crystal  space group  system  functional  cell volume per atom [Å³/atom]  experiment
Bi2Se3  P21/m  -4.5% biaxial strain in the (100) plane  BLYP  35.3  unstrained Bi2Se3 (R-3m): volume 28.38 Å³/atom (diffraction)
2H-WS2  P63/mmc  -  r2SCAN+rVV10  18.1  volume 17.68 Å³/atom (diffraction)
Cu₂ZnICl₃  Cm  -  PBEsol  23.2  -
BaMg₆In₂  P4/mmm  -  PBEsol  26.2  -
HfS₂  R-3m  -  HSE06+D3  23.2  -
Ag₃In₂GaO₆  C2/m  -  r²SCAN  13.8  -
Mg₂PtAuGa  C2/c  -  r²SCAN  18.1  -
PdNi₂AgSn₂  Cmmm  +1.6% (100) biaxial strain  r²SCAN  18.1  -
Ca₂PtO₄  Cmmm  -  MACE-MPA-0 (machine-learned potential)  14.6  -
WMo₂STe₃Se₂  Cm  +1.5% (001) biaxial strain  BEEF-vdW  25.3  -
K₂YO₆I  Fm-3m  -  r²SCAN  13.9  -
pyrite-type GeO₂  -  -  LDA  8.5  GeO2 (P42/mnm): volume 9.26 Å³/atom (diffraction)